Within DFT (PBE), Nb5Mn5Si6 (space group P31m) (at 2 GPa) is found to have a magnetic moment of 0.55 μB per atom.
Hf2Ti2NbN5 (space group R3m, No. 160) was studied in SevenNet-0 (machine-learned potential), where its volume equals 10.8 Å³ per atom.
Within r2SCAN meta-GGA, Ta2Nb2ZrMoN6 (space group P-6, No. 174) is found to have a formation energy of -1.32 eV per atom.
In5ScN6 (space group P31m, No. 157) was studied in DFT (PBEsol), where its lowest optical phonon at the zone centre (negative if imaginary) equals 89.32 cm⁻¹.
B2NAs (space group P-6m2, No. 187) was studied in r2SCAN+rVV10, where its formation energy equals 0.62 eV per atom.
Within SevenNet-0 (machine-learned potential), NaIO2Cl2 (space group Cmcm, No. 63) is found to have a lowest optical phonon at the zone centre (negative if imaginary) of 45.10 cm⁻¹.
Ru3Rh2Al5 (space group P4/mmm) was studied in DFT (PBE) (remark: doubtful: the k-mesh, or the interpolation on it, may be too coarse), where its density of states at the Fermi level equals 0.572 states/eV per atom.
A 2D slab of BiSbTe3 was studied in r2SCAN+D3(BJ) (remark: doubtful), where its electron affinity equals 4.29 eV.
Within DFT (PBEsol), MnFe2Ni9 (space group Cmmm) (-1.5% biaxial strain in the (001) plane) is found to have a longest distance from Ni to its first shell of neighbours of 2.486 Å and a strain normal to the (001) plane of 1.691 %.
A sheet of V2MoO8 was studied in rSCAN (remark: doubtful), where its ionization energy equals 8.82 eV.
Hf3Co3GeSi2 (space group P-6, No. 174) was studied in MACE-MPA-0 (machine-learned potential) (remark: without LO-TO splitting), where its highest zone-center phonon equals 389 cm⁻¹.
Within PET-MAD-S 1.6+D3(BJ) (machine-learned potential), Sb2SSeI2 (space group Pmn21) is found to have a volume of 31.0 Å³ per atom.
Nb2NiCo3 (space group P63/mmc, No. 194) was studied in DFT-LDA, where its density of states within about 0.4 eV of the Fermi level equals 1.484 states/eV per atom.
Ca3CTe (space group Pm-3m, No. 221) (uniaxial strain ε = -0.75% along [001]) was studied in RPBE, where its energy relative to the unstrained cell equals 0.429 meV/atom and its uniaxial stress, positive in tension equals -0.701 GPa.
Within DFT (PBEsol), SnGe7 (space group Pmm2, No. 25) (remark: without LO-TO splitting) is found to have a highest zone-center phonon of 276 cm⁻¹. In the lab, Ge0.875Sn0.125 (alloy, diamond cubic, biaxially strained, Fd-3m) shows a highest zone-centre phonon of 291.1 cm⁻¹ (film, 300 K, Raman spectroscopy).
GeF4 (space group I4/mmm, No. 139) (at 2 GPa) was studied in r2SCAN+D3(BJ) (remark: doubtful), where its lattice constant c equals 7.582 Å.